Calculated properties

[r2SCAN meta-GGA] NbNi9As2 (P4/mmm, tetragonal): permittivity at 633 nm (ε1) = -2.8, permittivity at 633 nm (ε2) = 26
[r2SCAN meta-GGA] Ca2SnMoO6 (P2_1/c, monoclinic): shear modulus = 81.5 GPa, Young's modulus = 211 GPa, Poisson ratio = 0.30, density = 5.32 g/cm³, hydrostatic bulk modulus = 172 GPa, universal anisotropy index = 0.15
[r2SCAN+rVV10 shifted to the HSE06 gap] FeC6N6H4 (P2_1/c, monoclinic): refractive index at 589 nm (along b) = 1.72, refractive index at 589 nm (perpendicular to the bc plane) = 1.74, refractive index at 589 nm (along c) = 1.77
[r2SCAN+rVV10] C5H7BClNO2 (Pc): volume = 10.0 Å³ per atom; vs experiment: volume = 10.33 Å³/atom (90 K, diffraction)